Q: What does PBEsol give for Mg2SiSe4 in Fd-3m?
A: The atomic volume is 22.0 A^3/atom.

Q: What does SevenNet-0 (machine-learned potential) give for InMgBi in P4/nmm?
A: The atomic volume is 29.7 A^3/atom.

Q: What does PET-OMAD-S (machine-learned potential) give for KH in Fm-3m?
A: The atomic volume is 22.0 A^3/atom.
In experiments on it, the volume is 23.15 Å³/atom (diffraction).

Task: estimate the GFN1-xTB (tight binding) result for gray tin (Sn) ((001) biaxial strain, ε = -0.5%).
Answer: atomic volume 34.3 A^3/atom
In experiments on unstrained Sn (Fd-3m), the volume is 34.19 Å³/atom (diffraction).